First-principles data

Formula & Space group & System & Theory & Remark & Result & expt. \\
\hline
trigonal ZnMg$_2$CdS$_4$ & P3m1 & - & DFT-r2SCAN & without LO-TO splitting & highest zone-center phonon 389 cm-1 & - \\
tetragonal Ga$_2$ZnCo$_9$ & P4/mmm & at p = 8 GPa & DFT-PBEsol & - & density of states within about 0.4 eV of the Fermi level 1.441 states/eV per atom; spin polarisation near the Fermi level -67.83 %; largest spin moment on one atom 1.518 μB & - \\
orthorhombic Ta$_2$NaLiSe$_6$ & Amm2 & - & DFT-PBEsol & - & calculated band gap 0.8 eV & - \\
NbCo2NiSi5 & P3m1 & - & DFT-HSE06 & - & density of states within about 0.2 eV of the Fermi level 0.159 states/eV per atom & - \\
monoclinic RuTeSe & P2/m & - & optB88-vdW & - & calculated band gap 0.0 eV & - \\
tetragonal Ta$_4$N$_5$ & I4/m & - & PET-OMAD-S (machine-learned potential) & - & volume 11 Å³/atom & - \\
tetragonal Ga$_5$FeZr & P4/mmm & - & PBEsol+DMFT & - & largest lasting moment of a d shell in the paramagnet 0.262 μB; largest instantaneous moment of a d shell 1.703 μB; mass enhancement of the quasiparticles 1.226 & - \\
tetragonal Cu$_2$Mn$_2$N & P4/mmm & - & WC & - & density of states within about 0.2 eV of the Fermi level 0.665 states/eV per atom; spin polarisation near the Fermi level -12.27 %; largest spin moment on one atom 3.521 μB; magnetocrystalline anisotropy (positive for an easy axis) 0.069 meV/atom; magnetocrystalline anisotropy per volume (positive for an easy axis) 0.981 MJ/m³; orbital moment of the most magnetic element 0.022 μB & - \\
triclinic C$_3$Te$_8$ & P$\bar{1}$ & at p = 1 GPa & r2SCAN+D3(BJ) & - & lattice constant a 4.572 Å; lattice constant b 10.60 Å; lattice constant c 13.17 Å; density 5.717 g/cm³; mean distance to the nearest neighbour 2.135 Å; mean distance from the Te site to its first shell of neighbours 2.418 Å & - \\
FePd2Ni5 & I4/mmm & - & SOGGA & - & density of states within about 0.2 eV of the Fermi level 0.934 states/eV per atom; spin polarisation near the Fermi level -57.30 %; largest spin moment on one atom 2.833 μB; magnetocrystalline anisotropy (positive for an easy axis) -0.041 meV/atom; magnetocrystalline anisotropy per volume (positive for an easy axis) -0.570 MJ/m³; orbital moment of the most magnetic element 0.050 μB & - \\
Y4Si5Ge & C2/m & -0.5% uniaxial strain along [001] & MACE-MPA-0 (machine-learned potential) & - & energy relative to the unstrained cell 0.182 meV/atom; uniaxial stress, positive in tension -0.571 GPa & - \\
orthorhombic Ge$_3$Si$_3$C$_2$ & Pmm2 & ε_[001] = -3.6%, uniaxial & SCAN & - & median energy of the optical transitions 4.572 eV & - \\
hexagonal Au$_3$Ag$_3$La$_2$Sr & P$\bar{6}$2m & - & PET-OMat-S (machine-learned potential) & - & shear modulus (Hill average) 12.61 GPa; Young's modulus (Hill average) 35.19 GPa; elastic constant C11 95.70 GPa; elastic constant C12 78.54 GPa; elastic constant C13 38.12 GPa; elastic constant C33 53.88 GPa & - \\
trigonal Sn$_4$CGe$_3$ & P3m1 & - & DFT-r2SCAN & - & elastic constant C44 28.66 GPa; Poisson's ratio (Hill average) 0.280; Vickers hardness (empirical estimate) 4.707 GPa; longitudinal speed of sound in a polycrystal 4.207 km/s; transverse speed of sound in a polycrystal 2.327 km/s; elastic Debye temperature 262.6 K & - \\
Nb4Ru5Cu & C2/m & - & DFT-PBEsol & - & density of states within about 0.2 eV of the Fermi level 0.560 states/eV per atom; shear modulus (Hill average) 83.12 GPa; Young's modulus (Hill average) 224.2 GPa; Poisson's ratio (Hill average) 0.349; longitudinal speed of sound in a polycrystal 5.863 km/s; transverse speed of sound in a polycrystal 2.824 km/s & - \\
triclinic C$_{14}$H$_{12}$O$_8$S$_4$ & P$\bar{1}$ & at p = 3 GPa & r2SCAN+D3(BJ) & - & lattice constant a 6.683 Å; lattice constant b 6.858 Å; lattice constant c 8.272 Å; density 2.040 g/cm³; mean distance to the nearest neighbour 1.248 Å; shortest distance from S to its first shell of neighbours 1.732 Å & C14H12O8S4 (P-1): a = 6.867, b = 7.878, c = 8.434 Å (single crystal, 100 K, single-crystal X-ray diffraction, on the paper's own axes) \\
hexagonal PbTe & P6$_3$/mmc & ε_[0001] = -1%, uniaxial & MACE-MPA-0 (machine-learned potential) & - & volume 36 Å³/atom & unstrained PbTe (Fm-3m): volume 33.36 Å³/atom (120 K, diffraction) \\
tetragonal SnAlFe & I4mm & - & DFT-PBEsol & - & density of states within about 0.2 eV of the Fermi level 0.211 states/eV per atom; mean Fermi velocity 5.523 10⁵ m/s; spin polarisation near the Fermi level 74.68 %; shear modulus (Hill average) 61.53 GPa; Young's modulus (Hill average) 159.2 GPa; elastic constant C11 182.2 GPa & - \\
KGdTe2 & R-3m & +1.5% uniaxial strain along [1-100], other dimensions held & DFT-PBEsol & - & mean distance to the nearest neighbour 3.195 Å; shortest distance from Te to its first shell of neighbours 3.097 Å; longest distance from Te to its first shell of neighbours 3.518 Å & - \\
tetragonal RuCaSr$_2$O$_6$ & I4/m & - & DFT (LDA) & - & density of states within about 0.2 eV of the Fermi level 0.508 states/eV per atom; spin polarisation near the Fermi level 51.58 %; largest spin moment on one atom 0.867 μB & - \\
Sb2SSeTe & C2/m & - & r2SCAN+D3(BJ) & - & volume 28 Å³/atom & - \\
B2 IrHf & Pm$\bar{3}$m & - & DFT (LDA) & - & formation energy -0.9 eV/atom & IrHf (phase not stated): formation enthalpy -196.1 kJ/mol (crystal structure not reported) \\
hexagonal Al$_6$MnSi$_2$ & P$\bar{6}$2m & - & DFT-r2SCAN & - & density of states within about 0.2 eV of the Fermi level 0.281 states/eV per atom; shear modulus (Hill average) 61.61 GPa; Young's modulus (Hill average) 154.3 GPa; elastic constant C11 205.7 GPa; elastic constant C12 67.91 GPa; elastic constant C13 70.38 GPa & - \\
rhombohedral Sb$_4$Se$_3$ & R$\bar{3}$m & - & DFT (LDA) & doubtful: it includes the strain energy of another functional's geometry & formation energy -0.2 eV/atom & - \\
tetragonal Pd$_5$TiSi & P4/mmm & - & optB88-vdW & - & volume 15 Å³/atom & - \\
Cu2Au3Sn & Cmmm & - & HSE12s & - & density of states within about 0.2 eV of the Fermi level 0.234 states/eV per atom; shear modulus (Hill average) 17.89 GPa; Young's modulus (Hill average) 50.98 GPa; Poisson's ratio (Hill average) 0.425; longitudinal speed of sound in a polycrystal 3.146 km/s; transverse speed of sound in a polycrystal 1.137 km/s & - \\
CaIr2Al7 & I4/mmm & - & DFT-PBEsol & - & density of states within about 0.2 eV of the Fermi level 0.491 states/eV per atom; shear modulus (Hill average) 50.83 GPa; Young's modulus (Hill average) 130.2 GPa; elastic constant C11 179.5 GPa; elastic constant C12 51.12 GPa; elastic constant C13 69.97 GPa & - \\
trigonal Be$_4$Cd$_2$Se$_3$Te$_3$ & P3m1 & biaxially strained by +2.4% in the (0001) plane & CAM-B3LYP & - & calculated smallest direct gap 4.103 eV & - \\
In2Al2Ga2Te5Se & Cm & - & HSE06+D3 & - & volume 32 Å³/atom & - \\
tetragonal Co$_2$KSe$_2$ & I4/mmm & - & DFT (LDA) & - & calculated band gap 0.0 eV & - \\
tetragonal SnZnCu$_2$S$_4$ & I$\bar{4}$ & biaxially strained by +0.8% in the (110) plane & BEEF-vdW & - & volume 21 Å³/atom & unstrained SnZnCu2S4 (I-4): volume 20.02 Å³/atom (293 K, diffraction) \\
tetragonal MnBeO$_2$ & I$\bar{4}$2d & same cell size and shape as BeCdO$_2$ & DFT-PBEsol & - & bulk modulus 108 GPa & - \\